SnSi₂ [I-4m2], +2% biaxial strain parallel to (001), zero out-of-plane strain
functional: r2SCAN meta-GGA
computed smallest direct gap: 0.491 eV

TaNb2TiC4 [P3m1]
functional: DFT (PBEsol)
remark: without LO-TO splitting
highest zone-center phonon: 696 cm-1

SrRu2Ga3 [P6/mmm]
functional: PET-MAD-S 1.6 (machine-learned potential)
formation energy: -0.41 eV/atom

Pb4CdSTe4 [R-3m]
functional: PET-OMAD-S (machine-learned potential)
formation energy: -0.38 eV/atom

Ag₄O₃ [I4₁/amd], in the Cu₄O₃ lattice
functional: MACE-MPA-0 (machine-learned potential)
lowest optical phonon at the zone centre (negative if imaginary): -91.33 cm⁻¹

CuAlSTe [I212121]
functional: DFT (PBEsol)
lowest optical phonon at the zone centre (negative if imaginary): 54.50 cm⁻¹

Ba2AgCuBi2 [P-6m2]
functional: HSE06 hybrid DFT
density of states within about 0.2 eV of the Fermi level: 0.007 states/eV per atom
shear modulus (Hill average): 25.77 GPa
Young's modulus (Hill average): 63.02 GPa
elastic constant C11: 88.32 GPa
elastic constant C12: 27.90 GPa
elastic constant C13: 18.33 GPa

CdP2O6 [P-31m]
functional: r2SCAN+D4
volume: 9.6 Å³/atom
experiment: CdP2O6 (C2/c): volume 13.41 Å³/atom (296 K, diffraction)

PbIn₂GeTe₂ [Cm], +1% isotropic strain within the (001) plane
functional: vdW-DF3-opt2
volume: 35.3 Å³/atom

Ti3FeAl4 [P4/mmm]
functional: DFT (PBEsol)
formation energy: -0.40 eV/atom

Cu₂ZrY [Fm-3m]
functional: HISS
remark: doubtful
volume: 19.4 Å³/atom

Sn₂Pb₂SeTe₃ [R3m]
functional: r2SCAN meta-GGA
remark: without LO-TO splitting
highest zone-center phonon: 140 cm-1